Computed values

| compound | space group | system | method | remark | result | experiment |
|---|---|---|---|---|---|---|
| B1 HfC | - | +1.5% uniaxial deformation along [001] | AM05 | - | density of states N(E) averaged over approximately E_F ± 0.2 eV 0.145 states/eV per atom; E_strained − E_unstrained 4.168 meV/atom; σ (uniaxial, tension positive) 7.075 GPa | - |
| BaSrTi2O6 | P4mm | - | GW (G0W0@PBE) | - | calculated minimum vertical band gap 3.704 eV | BaSrTi2O6 (alloy, Pm-3m): smallest direct gap = 3.96 eV (film, optical transmittance) |
| TiMoN2 | P-3m1 | - | vdW-DF2 | - | density of states N(E) averaged over approximately E_F ± 0.2 eV 0.394 states/eV per atom; average band velocity magnitude at E_F 3.196 10⁵ m/s | - |
| Mn6IrPd | P-6m2 | - | LDA | - | density of states N(E) averaged over approximately E_F ± 0.2 eV 0.755 states/eV per atom | - |
| WS2 | - | 2D slab | PBE | - | CBM depth below vacuum 3.9 eV | - |
| Ca3RhCrO6 | R-3c | - | PBE+U | - | volume 12 Å³/atom | - |
| SnGeSiN4 | Pm | - | PET-OMat-S+D3(BJ) (machine-learned potential) | - | volume 13 Å³/atom | - |
| SiC | P-6m2 | +2% uniaxial strain along [1-100] | GFN1-xTB (tight binding) | - | calculated bandgap energy 2.2 eV | unstrained SiC (4H, P63mc): band gap = 3.26 eV (below 5 K) |
| PdPb2 | I4/mcm | (001) in-plane biaxial strain of +4.5% | LDA | - | density of states N(E) averaged over approximately E_F ± 0.2 eV 0.568 states/eV per atom | - |
| Cs2AlGaS4 | C2 | - | HSE06@PBE | - | calculated bandgap energy 4.3 eV | - |
| TiVO4 | Cmmm | -3% uniaxial deformation along [010] | WC | - | density of states N(E) averaged over approximately E_F ± 0.2 eV 0.589 states/eV per atom; spin polarization around the Fermi energy 99.85 %; largest local spin magnetic moment μ_spin 0.847 Bohr magnetons | - |
| Y2In3AlN6 | Cm | - | WC | doubtful: it includes the strain energy of another functional's geometry | E_f -0.9 eV atom⁻¹ | - |
| TiV3O8 | P2/m | - | PBEsol | - | net spin moment 0.2 μB per atom | - |
| rutile NbO2 | P42/mnm | - | PBEsol | - | density of states N(E) averaged over approximately E_F ± 0.2 eV 0.494 states/eV per atom | - |
| NaLaHf2Te6 | Amm2 | - | PBE | - | E_f -0.8 eV atom⁻¹ | - |
| Li2PtGa | F-43m | - | PBEsol | - | density of states N(E) averaged over approximately E_F ± 0.2 eV 0.338 states/eV per atom; average band velocity magnitude at E_F 8.710 10⁵ m/s; Hill-averaged shear modulus G_H 35.88 GPa; Young's modulus (Voigt–Reuss–Hill average) 95.24 GPa; elastic stiffness constant C11 111.0 GPa; elastic stiffness constant C12 82.30 GPa | - |
| InGaSe2 | - | sheet | PBEsol | - | lowest ω_opt(Γ) (< 0 if imaginary) 44.53 cm⁻¹ | - |
| FeNi2As2O9 | P1 | - | r2SCAN | - | net spin moment 0.0 μB per atom | - |
| Ge7Si3 | R3m | -3% uniaxial deformation along [11-20], cell otherwise fixed | PBEsol | - | E_strained − E_unstrained 10.08 meV/atom; σ (uniaxial, tension positive) -4.986 GPa | - |
| Sc2InGa3N6 | Pm | - | PBEsol | - | volume 11 Å³/atom | - |
| GeBiSbS4 | I-4m2 | 6 GPa | PBEsol | - | relative volume variation -7.624 % | - |
| rhombohedral LaFeO3 | - | FM | HSE03 | - | net spin moment 1.0 μB per atom | LaFeO3 (orthorhombic perovskite, Pnma): saturation moment per atom = 0.0088 μB (single crystal, in a saturating field, weak ferromagnetic moment of canted antiferromagnet, bulk) |
| BaSr3F8 | R-3m | +1% biaxial strain in the (0001) plane | PBEsol | doubtful | directional harmonic mean hole mass ⟨1/m_h*⟩⁻¹ 2.916 m_0 | - |
| YIn5N6 | C2/m | - | PBE | - | mean distance d_avg of the 6 nearest atoms from the In site 2.367 Å | - |
| GeBi4Te7 | P-3m1 | - | rev-vdW-DF2 | - | CBM effective mass 0.11 m_0 | electron mass = 0.27 m_e (298 K, conductivity mass, strongly degenerate n-type, plasma-edge reflectivity) |
| YIn2AlN4 | I4/mmm | - | PET-OMAD-S (machine-learned potential) | - | E_f -0.6 eV atom⁻¹ | - |
| ZrRuSi | P-62m | - | revTPSS | - | density of states N(E) averaged over approximately E_F ± 0.2 eV 0.454 states/eV per atom | - |
| SiO2 | Imma | (100) in-plane biaxial strain of -0.8% | PBE | - | lattice parameter a 5.320 Å; unit cell dimension b 9.606 Å; c lattice constant 8.858 Å; crystal density 1.763 g cm⁻³; average nearest-neighbor distance 1.613 Å; minimum first-shell coordination distance d_min of O 1.604 Å | unstrained SiO2 (amorphous, fused quartz fiber): density = 2.2 g/cm³ |
| Co2Ni3Si10 | Immm | - | SevenNet-l3i5 (machine-learned potential) | - | E_f -0.4 eV atom⁻¹ | - |
| In2HfTaSi2 | P-3m1 | - | PBEsol | doubtful: it includes the strain energy of another functional's geometry | E_f 0.1 eV atom⁻¹ | - |
| Pt3TeSSe4 | - | 2D slab, uniaxial strain of +1.6% parallel to the shortest primitive vector, no Poisson relaxation | GFN1-xTB (tight binding) | - | calculated bandgap energy 0.9 eV | - |
| In2Ga3AlN6 | P3m1 | - | SevenNet-l3i5 (machine-learned potential) | - | volume 13 Å³/atom | - |